Superconducting temperature: theory against experiment

NaCl-type YS
- calculated, r2SCAN: 4.4 K
- calculated, r2SCAN, by Allen and Dynes formula: 4.9 K
- calculated, r2SCAN, by McMillan's formula: 4.7 K
- lab: 2.8 K (single crystal, approximate value, low temperature specific heat)
- lab: 1.9 K (NaCl type, 10% vacancies)

ScNi2B2C (I4/mmm)
- calculated, anisotropic Eliashberg theory in r2SCAN: 24.2 K
- calculated, isotropic Eliashberg theory in r2SCAN: 22.8 K
- calculated, anisotropic Eliashberg theory in PBEsol: 15.8 K
- lab: 15 K (approximate; metastable phase quenched from high temperature)

NaSn2As2 (R-3m)
- calculated, isotropic Eliashberg theory in PBEsol: 1.7 K
- calculated, anisotropic Eliashberg theory in PBEsol: 1.8 K
- lab: 1.3 K (by resistivity and specific heat, on single crystals)

rock-salt TiC (Fm-3m)
- calculated, anisotropic Eliashberg theory in PBEsol: 0 K
- calculated, isotropic Eliashberg theory in r2SCAN: 0 K
- calculated, r2SCAN: 0 K
- lab: 1.1 K (half of normal resistance lost)
- lab: 1.15 K

La2Rh3Si5 (Ibam)
- calculated, r2SCAN, by Allen and Dynes formula: 4 K
- calculated, r2SCAN, by McMillan's formula: 3.9 K
- calculated, r2SCAN: 3.4 K
- lab: 4.45 K (oI40 (Co3Si5U2 type))

B2 LuAu (Pm-3m)
- calculated, anisotropic Eliashberg theory in PBEsol: 0.4 K
- calculated, isotropic Eliashberg theory in PBEsol: 0.3 K
- lab: 0.35 K
- lab: 0.37 K (CsCl type)

SrPt2 (Fd-3m)
- calculated, r2SCAN, by Allen and Dynes formula: 1.3 K
- calculated, isotropic Eliashberg theory in PBEsol: 0.9 K
- calculated, r2SCAN: 1.2 K
- lab: 0.7 K (C15)

B19 MoIr (Pmma)
- calculated, r2SCAN: 2.2 K
- calculated, isotropic Eliashberg theory in PBEsol: 1 K
- calculated, r2SCAN, by McMillan's formula: 2.4 K
- lab: 8.8 K (orthorhombic)